Within hybrid DFT (HSE06), TlAg2InO4 (thallium silver indium oxide) [P-3m1] is found to have a calculated band gap of 0.84 eV.
Within HSEsol, Ba3V2S8 (barium vanadium sulfide) [R-3m] is found to have a calculated band gap of 2.09 eV.
Within DFT (r2SCAN), LuHfC2 (lutetium hafnium carbide) [R-3m] is found to have a calculated band gap of 0.00 eV.
Measurements on AgBiP2Se6 (R-3) find a band gap of 1.6 eV (an indirect gap, at 20 K, by optical transmission, on a thin flake). AgBiP2Se6 [R3] (start: HSE06) was studied in G0W0@HSE06 with spin-orbit coupling, where its calculated band gap equals 2.21 eV.
When AlN (hexagonal, P63mc) is measured, the band gap is 6.0 eV. AlN (aluminum nitride) [P4_332] was studied in GW (G0W0@r2SCAN), where its calculated band gap equals 2.21 eV.
Within DFT-PBEsol, intermetallic HfOs2Ir2Ga3 [R3m] is found to have a calculated band gap of 0.00 eV.
In experiments on Ti2O3 (R-3c), the band gap is 0.1 eV (α, approximate value). tistarite (Ti2O3) was studied in r2SCANh, where its calculated band gap equals 0.84 eV.
Within DD-RSH-CAM with spin-orbit coupling, CuBSeS [I2_12_12_1] is found to have a calculated band gap of 2.82 eV.
RbLi2I2Br [Imm2] was studied in DFT (r2SCAN), where its calculated band gap equals 4.77 eV.
LaSc2CrTe6 (lanthanum scandium chromium telluride) [Cmc2_1] was studied in hybrid DFT (HSE06), where its calculated band gap equals 1.01 eV.
Within r2SCAN+rVV10, LiCuAsP3 [P2_1] is found to have a calculated band gap of 1.01 eV.
Within hybrid DFT (HSE06), K3Bi2InS6 (potassium bismuth indium sulfide) [R3m] is found to have a calculated band gap of 0.70 eV.
When InAs (cubic, F-43m) is measured, the band gap is 0.36 eV (300 K). InAs [Pbam] was studied in r2SCAN+rVV10, where its calculated band gap equals 0.22 eV.
Within hybrid DFT (HSE06), Ce2Dy6Lu4Pt3Al2Sn7O42 [P-3m1] (remark: 4f levels left out) is found to have a calculated band gap of 1.99 eV.
Within HSEsol, KYSnS4 (potassium yttrium tin sulfide) [P2_1/c] is found to have a calculated band gap of 1.99 eV.
FeNiGe2P6 [C2] was studied in hybrid DFT (HSE06), where its calculated band gap equals 0.00 eV.